Computed values

At the DFT-PBEsol level, ZrCaTeO6 in P312, #149 shows a mean electron effective mass of 0.54 m_e.

At the DFT-r2SCAN level, Cs2SeF4Cl2 in I4/m, #87 shows a mean electronic relative permittivity of 2.365, a long-wavelength refractive index (mean over directions) of 1.538 and a birefringence (extraordinary less ordinary index) of 0.170.

According to DFT-PBEsol, Ba2ZnCu intermetallic in P4/mmm, #123 (in the Ba2AuCu lattice) has a resistivity from phonons at 300 K (in the basal plane) of 52.28 μΩ cm, a resistivity from phonons at 300 K (along c) of 49.55 μΩ cm, an electron-phonon coupling constant λ of 1.113 and an electrons' mean free path at 300 K of 2.303 nm.

At the DFT-HSE06 level, Ta2PtPd intermetallic in Cmmm, #65 (biaxial ε∥ = +0.5%, (001) plane) shows a lowest optical phonon at the zone centre (negative if imaginary) of 55.51 cm⁻¹.

According to r²SCAN+rVV10, antiperovskite AgMn3N in Pm-3m, #221 (remark: not the ground state) has a density of states within about 0.2 eV of the Fermi level of 0.254 states/eV per atom, a spin polarisation near the Fermi level of -17.24 % and a largest spin moment on one atom of 3.447 μB. In the lab, it shows an ordered moment of 3.1 μB (powder, for Mn, 4.2 K, neutron diffraction).

At the DFT-PBEsol level, Sc4Ir3 in R-3m shows a phonon-limited resistivity at 300 K of 21.5 μΩ cm.

According to WC, gold arsenide (Au3As) in Pm-3m, #221 has a volume of 29.2 Å³/atom.

At the DFT-PBEsol level, sodium lutetium ruthenium hydride (NaLuRuH6) in F-43m, #216 shows a volume of 8.9 Å³/atom.

According to DFT-r2SCAN, BiSbO3 in Pna21 (+1.5% uniaxial strain along [100]) has a static dielectric constant of 28.5.

According to DFT-HSE06, Zr2TiAu intermetallic in P4/mmm, #123 ((100) biaxial strain, ε∥ = +1.6%, ε⊥ = 0) has a computed band gap of 0.00 eV.

According to revPBE0, Hg2MgSe2Te in I-4m2 has a volume of 30.8 Å³/atom.

At the DFT-r2SCAN level, Hf2GaC in R-3m (-1.5% uniaxial strain along [11-20]) shows a lattice constant c of 20.85 Å, a density of 11.39 g/cm³, a mean distance to the nearest neighbour of 2.419 Å, a shortest distance from Hf to its first shell of neighbours of 2.255 Å, a longest distance from Hf to its first shell of neighbours of 2.275 Å and a mean transverse strain of 0.337 %.

According to WC, magnesium gallium nitride (Mg6Ga2N) in Fm-3m, #225 has a volume of 17.6 Å³/atom.

At the DFT-r2SCAN level, ordered Cs0.5K0.5HBr2 in I422, #97 shows a formation energy of -1.25 eV/atom.

At the GFN1-xTB (tight binding) level, C in Fd-3m (+2.25% shear strain between [001] and [110]) shows an energy relative to the unstrained cell of 5.218 meV/atom and a shear stress of 13.35 GPa.

According to DFT-PBEsol, potassium zinc phosphide (K4ZnP2) in R-3m, #166 has a volume of 32.8 Å³/atom. In experiments on K4ZnP2 (R-3m), the volume is 34.53 Å³/atom (diffraction).